compound  symmetry  case  functional  remark  result  measured
In₂Rh₂Sn  P3̄m1  (0001) plane strained biaxially by -1.5%  SevenNet-l3i5 (machine-learned potential)  -  lowest ω_opt(Γ) (< 0 if imaginary) 91.19 1/cm  -
F₆HfMn  R3̄  in the MnTiF₆ lattice  r²SCAN+rVV10  -  magnetic moment 0.62 Bohr magnetons per atom  -
BaAl2As2  R-3m  -  PET-OMat-S (machine-learned potential)  -  compression modulus 52 GPa  -
Ga3Al2AsSb4  Imm2  -1.5% uniaxial strain along [010]  DFT-PBEsol  -  energy difference ΔE with respect to the unstrained lattice 1.667 meV per atom; uniaxial stress (tension positive) -1.304 GPa  -
C₂Mo₄PSi  P6̄m2  -  BEEF-vdW  -  heat of formation -0.16 eV atom⁻¹  -
CsRbSi2H4  P1  -  DFT-r2SCAN  -  average distance from Cs to its 5 nearest neighbors 3.110 Å  -
Pb₃S₂Se  I4/mmm  -  DFT-r2SCAN  -  effective mass of electrons 0.17 m0  -
CuF₂Na  R3̄m  -  DFT-PBEsol  -  computed minimum direct band gap 2.524 eV  -
AuCu₄In  F4̄3m  -  BEEF-vdW  -  mean density of states in a window of roughly ±0.2 eV centred on EF 0.340 states/eV per atom  -
NbO₄Y  P2/c  -2.4% [100] uniaxial strain  HISS  -  V/N 11.9 Å^3/atom  unstrained NbO4Y (C2/c): volume = 12.22 Å³/atom (diffraction)
Cu₂NbPt  P4/mmm  -  DFT-r2SCAN  -  mean density of states in a window of roughly ±0.2 eV centred on EF 1.076 states/eV per atom; average vF 3.428 10⁵ m/s; polarization-averaged intraband plasma energy 5.767 eV; Drude plasma frequency for light polarized in the basal plane 6.202 eV; directionally averaged resistivity–mean free path product 6.436 10⁻¹⁶ Ω m²; basal-plane ρλ 5.819 10⁻¹⁶ Ω m²  -
BeHgS2  Pmn21  -  DFT-PBEsol  -  heat of formation -0.59 eV atom⁻¹  -
ZnScGaSe3Te  P1  on the lattice of ZnAlGaSe3Te  DFT-PBEsol  without LO-TO splitting  maximum zone-center phonon frequency (no LO-TO splitting) 302 1/cm  -
NaRbSb₂Zn₂  P3̄m1  -  DFT-PBEsol  -  elastic stiffness coefficient c13 10.65 GPa; elastic stiffness coefficient c33 22.31 GPa; elastic stiffness coefficient c44 13.24 GPa; ν (Hill average) 0.211; longitudinal sound velocity vl (polycrystalline) 3.388 km s⁻¹; transverse elastic wave velocity in the polycrystal 2.051 km s⁻¹  -
Ti4Pt4SiGe3  P-43m  -  DFT (LDA)  -  heat of formation -0.92 eV atom⁻¹  -
GaNZr₂  R3̄m  -  DFT-r2SCAN  -  V/N 16.1 Å^3/atom  -
GaAl5P5As  Cm  -  DFT-r2SCAN  -  a 16.96 Å; b 3.897 Å; length of lattice vector c 7.794 Å; density ρ 2.878 g/cm^3; average nearest-neighbor distance 2.375 Å; lattice parameter β (conventional cell) 103.3 degrees  -
Mg2Si2PSb2As  C2  -  DFT-PBEsol  -  V/N 25.6 Å^3/atom  -
C₂Ge₃Si₅  Cm  -  PET-OMat-S (machine-learned potential)  -  lowest ω_opt(Γ) (< 0 if imaginary) 92.58 1/cm  -
RaTe3  P-421m  -  PET-MAD-S 1.6 (machine-learned potential)  doubtful: it relaxed to a cell whose proportions differ from the given one's by over 8%  heat of formation -1.02 eV atom⁻¹  -
ZnTe  P63mc  -  PET-OMAD-S (machine-learned potential)  -  heat of formation -0.40 eV atom⁻¹  ZnTe (F-43m): formation enthalpy = -28.1 kcal/mol, or -0.609 eV/atom (298 K)
SrZrCu2Zn2  P-3m1  -  PET-OMAD-S (machine-learned potential)  without LO-TO splitting  maximum zone-center phonon frequency (no LO-TO splitting) 203 1/cm  -
HfTi2  P6/mmm  -  DFT (LDA)  -  V/N 17.6 Å^3/atom  -
Cr2Mn3Al  P4/mmm  -1.5% biaxial strain in the (001) plane  DFT-PBEsol  without LO-TO splitting  maximum zone-center phonon frequency (no LO-TO splitting) 376 1/cm  -
CaMg3Te4  Pm-3m  -  DFT (LDA)  doubtful: it includes the strain energy of another functional's geometry  mixing enthalpy with respect to Fm3̄m CaTe and Fm3̄m MgTe 30.96 meV per atom  -
As₄B₃Sb  P4̄m2  -  DFT-HSE06  -  mean density of states in a window of roughly ±0.2 eV centred on EF 0.154 states/eV per atom  -
Ac₂AsBrH₂  P3̄m1  -  DFT-PBEsol  -  highest Gamma-point phonon wavenumber of the calculated cell 991.1 1/cm  -
PbSi3Ge4  Pm  -  GFN1-xTB (tight binding)  -  lowest ω_opt(Γ) (< 0 if imaginary) 30.44 1/cm  -
AlCl₆In  C2  (001) plane strained biaxially by -0.5%  DFT (LDA)  -  computed minimum direct band gap 3.731 eV  -
CGe₂PbSi₃Sn  Pm  -  DFT-PBEsol  -  V/N 21.6 Å^3/atom  -
SnPbO3  R3  -  SevenNet-0 (machine-learned potential)  -  V/N 19.2 Å^3/atom  SnPbO3 (Fd-3m): volume = 15.39 Å³/atom (diffraction)
In₅P₂Sb₃  I4̄m2  -  MGGAC  -  computed minimum direct band gap 0.761 eV  -